Calculated properties

compound	symmetry	theory	volume [Å³/atom]	measured
CrAlCl6	R-3, #148	HSE	20.7	-
ZrNbTi2N4	Pmm2	GGA-PBEsol	10.2	-
WMoPt2Al4	Pmmm, #47	PET-OMAD-S (machine-learned potential)	14.6	-
TaPt2	Cmcm	r²SCAN	16.1	volume = 15.90 Å³/atom (diffraction)